PBEsol gives Au2Ag3In3 in Pmm2 (-4.5% uniaxial strain along [100]) a lattice parameter along the a axis of 3.004 Å, a lattice parameter b of 9.843 Å, a unit-cell edge length c of 5.047 Å, a theoretical density of 11.82 g/cm3, an average nearest-neighbour interatomic distance of 2.900 Å and a smallest first-neighbour distance of indium of 2.891 Å. PBEsol predicts that NbO8RuW2 in Cmmm, No. 65 (at 3 GPa) has a lattice parameter along the a axis of 6.838 Å, a lattice parameter b of 6.885 Å, a unit-cell edge length c of 5.563 Å, a theoretical density of 8.745 g/cm3, an average nearest-neighbour interatomic distance of 1.966 Å and a smallest first-neighbour distance of ruthenium of 1.936 Å. rev-vdW-DF2 predicts that 2H-tungsten diselenide (+0.75% biaxial strain in the (0001) plane) has a lattice parameter along the a axis of 3.327 Å, a unit-cell edge length c of 13.05 Å, a theoretical density of 9.074 g/cm3, an average nearest-neighbour interatomic distance of 2.551 Å, a smallest first-neighbour distance of tungsten of 2.551 Å and a distance from W to its farthest first-shell neighbor of 2.551 Å. Measurements on unstrained WSe2 (hexagonal, P63/mmc) find a = 3.29, c = 12.95 Å and a density of 9 g/cm³. PBEsol predicts that InGaPSb in P3m1 has a lattice parameter along the a axis of 4.225 Å, a unit-cell edge length c of 6.959 Å, a theoretical density of 5.206 g/cm3, an average nearest-neighbour interatomic distance of 2.482 Å, a smallest first-neighbour distance of gallium of 2.368 Å and a distance from Ga to its farthest first-shell neighbor of 2.617 Å. PBE+U predicts that CdGd5Pd2 in I4/mcm, No. 140 has a lattice parameter along the a axis of 7.975 Å and a unit-cell edge length c of 13.66 Å. PBE+U predicts that Cs2CrV4O13 in Cm has a lattice parameter along the a axis of 11.31 Å, a lattice parameter b of 11.27 Å, a unit-cell edge length c of 8.385 Å and a β (conventional cell) of 132.2 degrees. PBE+D3(BJ) gives Se8TaTi3 in P-3m1, No. 164 (+3.6% biaxial strain in the (0001) plane) a lattice parameter along the a axis of 3.598 Å, a unit-cell edge length c of 23.28 Å, a theoretical density of 6.085 g/cm3, an average nearest-neighbour interatomic distance of 2.580 Å, a smallest first-neighbour distance of tantalum of 2.624 Å and a distance from Ta to its farthest first-shell neighbor of 2.624 Å. PBEsol predicts that AsAuCu in P4/nmm, No. 129 has a lattice parameter along the a axis of 4.081 Å, a unit-cell edge length c of 5.954 Å, a theoretical density of 11.23 g/cm3 and an average nearest-neighbour interatomic distance of 2.466 Å. PBEsol predicts that AlBiO4 in P3_221, No. 154 has a lattice parameter along the a axis of 5.128 Å, a unit-cell edge length c of 12.11 Å, a theoretical density of 5.415 g/cm3, an average nearest-neighbour interatomic distance of 1.808 Å and a d_min(Bi–any atom) of 1.997 Å. PBE gives HfO6SnSr2 in Fm-3m, No. 225 a lattice parameter along the a axis of 8.253 Å, a theoretical density of 6.718 g/cm3, an average nearest-neighbour interatomic distance of 2.232 Å, a smallest first-neighbour distance of tin of 2.059 Å and a distance from Sn to its farthest first-shell neighbor of 2.059 Å. PBE predicts that Te3V2 in R-3, No. 148 has a lattice parameter along the a axis of 6.854 Å, a unit-cell edge length c of 18.48 Å, a theoretical density of 6.421 g/cm3, an average nearest-neighbour interatomic distance of 2.756 Å, a smallest first-neighbour distance of vanadium of 2.754 Å and a distance from V to its farthest first-shell neighbor of 3.082 Å. PBE gives HfNbGe2Si2 in C2 (+0.5% uniaxial strain along [010]) a lattice parameter along the a axis of 5.046 Å, a lattice parameter b of 8.723 Å, a unit-cell edge length c of 5.122 Å, a theoretical density of 7.999 g/cm3, an average nearest-neighbour interatomic distance of 2.643 Å and a smallest first-neighbour distance of hafnium of 2.681 Å. r2SCAN predicts that Pd in Fm-3m (at 1.5 GPa) has a lattice parameter along the a axis of 3.901 Å, a theoretical density of 11.90 g/cm3, an average nearest-neighbour interatomic distance of 2.759 Å, a smallest first-neighbour distance of palladium of 2.759 Å, a distance from Pd to its farthest first-shell neighbor of 2.759 Å and a ΔV/V of -0.786 %. Experimentally, Pd (Fm-3m) at ambient pressure has a = 3.891 Å and a density of 12 g/cm³ (at STP). PBEsol gives PtZnZr4 in C2/m, No. 12 (+1% biaxial strain in the (001) plane) a lattice parameter along the a axis of 11.43 Å, a lattice parameter b of 3.346 Å, a unit-cell edge length c of 6.467 Å, a theoretical density of 8.752 g/cm3, an average nearest-neighbour interatomic distance of 2.882 Å and a smallest first-neighbour distance of zinc of 2.886 Å. PBE gives HfRu2Y in P4/mmm, No. 123 a lattice parameter along the a axis of 3.303 Å, a unit-cell edge length c of 6.723 Å, a theoretical density of 10.63 g/cm3, an average nearest-neighbour interatomic distance of 2.841 Å, a smallest first-neighbour distance of yttrium of 2.957 Å and a distance from Y to its farthest first-shell neighbor of 3.361 Å. PBE+U predicts that GaGdSb2 in P6/mmm, No. 191 has a lattice parameter along the a axis of 13.16 Å and a unit-cell edge length c of 4.210 Å.